DFT-r2SCAN predicts that Bi1 Cl1 S2 Zn1 in C2/m (remark: without LO-TO splitting) has a maximum zone-center phonon frequency (no LO-TO splitting) of 327 cm^-1.

DFT-r2SCAN predicts that Mg1 S1 Se4 Zn4 in R3m (remark: without LO-TO splitting) has a maximum zone-center phonon frequency (no LO-TO splitting) of 340 cm^-1.

DFT-HSE06 gives CdZnIn4O8 in R3m (remark: without LO-TO splitting) a maximum zone-center phonon frequency (no LO-TO splitting) of 644 cm^-1.

DFT-PBEsol predicts that wurtzite indium(III) antimonide in P63mc (+1.8% [1-100]/[0001] shear strain) (remark: without LO-TO splitting) has a maximum zone-center phonon frequency (no LO-TO splitting) of 175 cm^-1. Experimentally, unstrained InSb (F-43m) has a highest zone-centre phonon of 184.8 cm⁻¹.

HISS predicts that Na2BaSrBi2 in P-4m2 (remark: without LO-TO splitting) has a maximum zone-center phonon frequency (no LO-TO splitting) of 158 cm^-1.

DFT-r2SCAN gives Al4NAs3 in Amm2 (remark: without LO-TO splitting) a maximum zone-center phonon frequency (no LO-TO splitting) of 555 cm^-1.

DFT-HSE06 gives LaPdO4 in P-1 (remark: doubtful: the run may have ended in a false, metastable or unconverged electronic or spin state; without LO-TO splitting) a maximum zone-center phonon frequency (no LO-TO splitting) of 1120 cm^-1.

DFT-PBEsol gives Al2 Cu1 Ti3 in P2/m (remark: without LO-TO splitting) a maximum zone-center phonon frequency (no LO-TO splitting) of 359 cm^-1.

DFT-r2SCAN predicts that Cs2HfCl4Br2 in I4/mmm (remark: without LO-TO splitting) has a maximum zone-center phonon frequency (no LO-TO splitting) of 308 cm^-1.

SevenNet-0 (machine-learned potential) predicts that Rh5 Zn1 in P4/mmm (+2.4% isotropic strain within the (001) plane) (remark: without LO-TO splitting) has a maximum zone-center phonon frequency (no LO-TO splitting) of 194 cm^-1.

MACE-MPA-0 (machine-learned potential) predicts that zinc gallate in Cmcm (remark: without LO-TO splitting) has a maximum zone-center phonon frequency (no LO-TO splitting) of 623 cm^-1. Measurements on ZnGa2O4 (Fd-3m) find a highest zone-centre phonon of 714 cm⁻¹ (Raman).

DFT-r2SCAN gives Mg5 S2 Se2 Te1 in R3m (remark: without LO-TO splitting) a maximum zone-center phonon frequency (no LO-TO splitting) of 392 cm^-1.

DFT-PBEsol gives PtNiB2 in Pmn21 (remark: without LO-TO splitting) a maximum zone-center phonon frequency (no LO-TO splitting) of 729 cm^-1.

DFT-HSE06 predicts that Li1 Ru1 Zn2 in Fm-3m (remark: without LO-TO splitting) has a maximum zone-center phonon frequency (no LO-TO splitting) of 401 cm^-1.

LDA+U gives Au1 O2 Y1 in P63/mmc (remark: without LO-TO splitting) a maximum zone-center phonon frequency (no LO-TO splitting) of 702 cm^-1.

r2SCAN+rVV10 gives IrMnTe4 in P2/m (remark: without LO-TO splitting) a maximum zone-center phonon frequency (no LO-TO splitting) of 228 cm^-1.

PET-OMAD-S+D3(BJ) (machine-learned potential) gives Mo3 S1 Se7 W1 in P3m1 (remark: without LO-TO splitting) a maximum zone-center phonon frequency (no LO-TO splitting) of 429 cm^-1.

EAM (force field) gives Ag1 Cu4 Ti1 in F-43m (+4.5% [001]/[110] shear strain) (remark: without LO-TO splitting) a maximum zone-center phonon frequency (no LO-TO splitting) of 360 cm^-1.

DFT-PBEsol gives Ni2 O6 Sb1 Sc1 in R3 (biaxially strained by -1.5% in the (11-20) plane, cell otherwise fixed) (remark: not the ground state; without LO-TO splitting) a maximum zone-center phonon frequency (no LO-TO splitting) of 689 cm^-1. Measurements on unstrained Ni2 O6 Sb1 Sc1 (R3) find a highest zone-centre phonon of 723 cm⁻¹ (polycrystal, unpolarised Raman).

MACE-MPA-0 (machine-learned potential) gives Au1 Li1 Pd6 Pt4 in I4/mmm (remark: without LO-TO splitting) a maximum zone-center phonon frequency (no LO-TO splitting) of 300 cm^-1.

DFT-r2SCAN gives Cd1 Hg1 Mg2 S2 Se2 in Pmm2 (remark: without LO-TO splitting) a maximum zone-center phonon frequency (no LO-TO splitting) of 336 cm^-1.

PET-OMAD-S (machine-learned potential) gives Hf1 N4 Zr3 in Pmmm (remark: without LO-TO splitting) a maximum zone-center phonon frequency (no LO-TO splitting) of 545 cm^-1.

PET-MAD-S 1.6 (machine-learned potential) predicts that Au4InSn3 in Pmm2 (remark: without LO-TO splitting) has a maximum zone-center phonon frequency (no LO-TO splitting) of 175 cm^-1.

DFT-r2SCAN predicts that Co1 Cu10 Pt1 in C2/m (remark: without LO-TO splitting) has a maximum zone-center phonon frequency (no LO-TO splitting) of 259 cm^-1.